{"compound": "CaAgAs", "space_group": "P6₃mc, no. 186", "method": "DFT (PBEsol)", "bulk modulus B0 [GPa]": 59}
{"compound": "ordered Ge₀.₉Sn₀.₁", "space_group": "I4̄, no. 82", "system": "-0.8% biaxial strain parallel to (001)", "observed": "Ge0.9Sn0.1 (alloy, Fd-3m): smallest direct gap 0.53 eV (film, 59 nm, 82 K, photovoltage spectroscopy)", "method": "HSE06 hybrid DFT", "computed minimum vertical band gap [eV]": 0.625}
{"compound": "PtIr₂Si₂", "space_group": "P3̄m1, no. 164", "method": "HSE06 hybrid DFT", "bulk modulus B0 [GPa]": 235}
{"compound": "CdPbCu4O6", "space_group": "Pmm2", "method": "DFT (PBEsol)", "average volume per atom [Å³ per atom]": 12.7}
{"compound": "In₂SnS", "space_group": "Pmm2, no. 25", "method": "r2SCAN meta-GGA", "ρ [g/cm^3]": 5.064, "mean nearest-neighbor separation [Å]": 2.730}
{"compound": "FeB-type TiSi", "space_group": "Pnma, no. 62", "system": "+2.25% [001]/[010] shear strain", "method": "HSE12s", "mean density of states in a window of roughly ±0.2 eV centred on EF [states/eV per atom]": 0.214}
{"compound": "Cd₂Zn₂Se₃Te", "space_group": "C2, no. 5", "method": "HSE06 hybrid DFT", "smallest first-neighbour distance of zinc [Å]": 2.478, "longest center-to-vertex distance in the Zn coordination polyhedron [Å]": 2.641}
{"compound": "CoNiPt₂", "space_group": "P6̄m2, no. 187", "method": "DFT (PBEsol)", "ρ [g/cm^3]": 16.12, "mean nearest-neighbor separation [Å]": 2.600, "a-axis length [Å]": 2.684, "lattice parameter c [Å]": 16.78, "⟨d⟩ from the Pt site to its 12 NNs [Å]": 2.646}
{"compound": "B₄NP₂As", "space_group": "P3m1, no. 156", "system": "under an applied pressure of 5 GPa", "method": "r²SCAN0", "average volume per atom [Å³ per atom]": 10.4}
{"compound": "Ba₂PtNi₃", "space_group": "R3̄m, no. 166", "method": "r2SCAN meta-GGA", "bulk modulus B0 [GPa]": 86}
{"compound": "Sc₂Mn₄SiGeC₂", "space_group": "Amm2, no. 38", "method": "PET-OMat-S (machine-learned potential)", "E_f [eV atom⁻¹]": -0.47}
{"compound": "Pb5SSe4", "space_group": "I4/m", "method": "PET-OMat-S (machine-learned potential)", "remark": "without LO-TO splitting", "top zone-centre optical mode [cm-1]": 157}
{"compound": "In₂Ga₂ZnCuO₈", "space_group": "Pm, no. 6", "system": "-1% strain applied along the [010] axis", "method": "r2SCAN meta-GGA", "longest center-to-vertex distance in the O coordination polyhedron [Å]": 2.209, "average Poisson strain [%]": 0.392}
{"compound": "Li₂CaPbCl₆", "space_group": "R3, no. 146", "system": "+1.5% strain applied along the [0001] axis", "method": "r2SCAN meta-GGA", "E_strain [meV per atom]": 0.313, "uniaxial tensile stress (negative in compression) [GPa]": 0.372}
{"compound": "Cs₂KNiF₆", "space_group": "Fm3̄m, no. 225", "method": "PET-OMat-S (machine-learned potential)", "Hill shear modulus [GPa]": 13.87, "VRH-averaged elastic modulus E [GPa]": 36.39, "elastic tensor component C11 [GPa]": 57.74, "elastic tensor component C12 [GPa]": 19.43, "elastic tensor component C44 [GPa]": 11.16, "Poisson's ratio νH in the Hill approximation": 0.312}
{"compound": "Nb₇Sn", "space_group": "I4/mmm, no. 139", "system": "+1.2% biaxial strain parallel to (110)", "method": "GFN1-xTB (tight binding)", "average volume per atom [Å³ per atom]": 18.6}